Simulation summary

GGA-PBEsol gives a substitutional N impurity at the O site (4-fold site) in monoclinic Y₂Zr₂O₇ (space group C2/m) (1-in-21 replacement) a net μ_spin per cell of 1 Bohr magnetons and a highest spin magnetic moment among all atomic sites of 0.601 Bohr magnetons. PBEsol+DMFT gives tetragonal Fe₂Ge (space group I4/mmm) a highest long-lived on-site d-electron moment in the paramagnetic (PM) phase of 1.722 Bohr magnetons, a max. instantaneous d moment of 2.284 Bohr magnetons and a m*/m_band of 4.301. r²SCAN gives Si substituting for Ga in a sheet of InGaSSe (1 in 9) (remark: doubtful) a net μ_spin per cell of 0.500 Bohr magnetons and a highest spin magnetic moment among all atomic sites of 0.038 Bohr magnetons. PBEsol+DMFT gives the (100) surface of monoclinic Fe₂Ni₅ (space group C2/c) (10.9 Å thick film) a calculated band gap Eg of 0.00 eV. WC gives the (100) surface of tetragonal CaAuZn₃ (space group I4mm) (4.1 Å thick film) (remark: doubtful) a D(E) averaged from about 0.2 eV below to about 0.2 eV above EF of 0.467 states/eV per atom. PBEsol+DMFT predicts that the (10-10) surface of hexagonal V₂Fe₃Si (space group P6₃/mmc) (4.0 Å thick film) has a highest long-lived on-site d-electron moment in the paramagnetic (PM) phase of 2.385 Bohr magnetons and a max. instantaneous d moment of 2.613 Bohr magnetons. r²SCAN+SOC gives a neutral Pt vacancy in La2PtAl3 (space group R-3m) (24-atom cell) a D(E) averaged from about 0.4 eV below to about 0.4 eV above EF of 0.537 states/eV per atom. r²SCAN+rVV10 predicts that PtTeCl2 (space group P-1) has a formation enthalpy of -0.64 eV per atom. MACE-MPA-0 (machine-learned potential) gives Ni4Cu3 (space group I4/mmm) (remark: without LO-TO splitting) a highest optical phonon frequency at Γ of 261 1/cm. SG4 predicts that monoclinic Sr₅N₂SeS (space group Cm) has a formation enthalpy of -1.13 eV per atom. r²SCAN predicts that a substitutional As impurity at the Si site in orthorhombic HfWSi (space group Pnma) (1-in-8 replacement) has a D(E) averaged from about 0.4 eV below to about 0.4 eV above EF of 0.403 states/eV per atom. SCAN+rVV10 gives monoclinic CaAgAuSiS₄ (space group C2) an E_onset (α = 10 μm⁻¹) of 2.955 eV, a reflectance at 589 nm of 21.98 %, an index of refraction n for 589 nm light of 2.765, a k at 589 nm of 0.036, an index of refraction n for 193 nm light of 2.210 and a k at 193 nm of 1.673. r²SCAN+rVV10 gives the (010) surface of monoclinic Pb₂FeBiO₆ (space group C2/m) (11.3 Å thick film) (remark: not the ground state) an electron affinity of 4.85 eV. DD-RSH-CAM gives a neutral As vacancy defect (site 7 of 7) in monoclinic Ga₃Al₅PAs₇ (space group Pm) (32-site supercell) (remark: doubtful) a net μ_spin per cell of 0.500 Bohr magnetons and a highest spin magnetic moment among all atomic sites of 0.074 Bohr magnetons. r²SCAN+D3(BJ) predicts that a neutral Ga vacancy defect (site 1 of 7) in monoclinic Ga₇AlN₅P₃ (space group Pm) (32-atom host supercell, chemical potentials taken from the elemental phases) (remark: doubtful: it includes the strain energy of another functional's geometry) has a formation energy of 4.13 eV. GGA-PBEsol predicts that a (100) film of SrMnSi (about 10 Å thick (on the ordered crystal's own axes), with Ba for the outermost Sr) has a magnetic moment of 0.74 μ_B/atom. r²SCAN gives the (110) surface of tetragonal MgSnBi₂ (space group I-42d) (11.9 Å thick film) an E_surf of 0.40 J m-2. mBEEF predicts that the (100) surface of tetragonal NaBaAgSnSe₄ (space group I-4) (7.4 Å thick film) has an ionization potential of 5.83 eV. HSE12s gives the (0001) surface of rhombohedral ZrTi₂Ni₉ (space group R-3m) (12.5 Å thick film) a D(E) averaged from about 0.2 eV below to about 0.2 eV above EF of 0.200 states/eV per atom. Stillinger-Weber (force field) gives orthorhombic CdZn₄S₃Te₂ (space group Imm2) a volume of 24.2 Å^3/atom. PBEsol+U gives tetragonal ScAgCr₂O₈ (space group I-4m2) a calculated maximum gap around the Fermi energy of 0.903 eV and a calculated HOMO-LUMO gap of 0.903 eV. DSH predicts that a neutral K vacancy defect in orthorhombic Cs₃KCl₄ (space group Cmmm) (32-site supercell) (remark: doubtful: the run may have ended in a false, metastable or unconverged electronic or spin state) has a calculated maximum gap around the Fermi energy of 7.437 eV, a calculated HOMO-LUMO gap of 0.000 eV and a highest spin magnetic moment among all atomic sites of 0.182 Bohr magnetons. r²SCAN predicts that Bi substituting for Sn in Ag2HgSnS4 (space group Pmn21) (1 in 4) has a length of lattice vector a of 8.120 Å, a lattice constant b of 7.233 Å, a c-axis length of 6.827 Å, a mean distance between the dopant and its 4 nearest neighbours of 2.616 Å and a relative change in volume per atom of 1.286 %. GGA-PBEsol gives β-cristobalite SiO₂ (space group I-42d) a volume of 15.3 Å^3/atom. In the lab, SiO2 (P3221) shows a volume of 12.55 Å³/atom (diffraction). PET-OMat-S (machine-learned potential) gives orthorhombic SrLaNSe (space group Pca2₁) a K0 of 39 GPa. r²SCAN predicts that the (10-10) surface of rhombohedral MgHf₂Pt₄Zn (space group R-3m) (5.2 Å thick film) has a calculated band gap Eg of 0.00 eV. HISS gives the (100) surface of triclinic V₂Ni₁₃ (space group P-1) (8.5 Å thick film) a workfunction of 4.52 eV. r²SCAN+D3(BJ) gives ZnGaAsS (space group R3m) a volume of 20.9 Å^3/atom. HSE predicts that a neutral Sn vacancy defect in orthorhombic Mg₂SnSiN₄ (space group P222₁) (32-atom host supercell, chemical potentials taken from the elemental phases) has a formation energy of 7.36 eV. GGA-PBEsol gives triclinic RbCdSbBr₅Cl (space group P1) an aggregate shear-wave velocity VS of 1.077 km/s and a θD from the mean sound velocity of 108.6 K. HSE gives the (11-20) surface of In2Ga2BAs5 (space group R3m) (4.0 Å film) an ionization potential of 5.70 eV. MS0 predicts that a neutral In vacancy defect (site 6 of 6) in trigonal In₆N₅As (space group P3m1) (36-site supercell) (remark: doubtful: the moment doesn't fit the electron count, so bands are partly filled on this k-mesh) has a calculated HOMO-LUMO gap of 0.000 eV.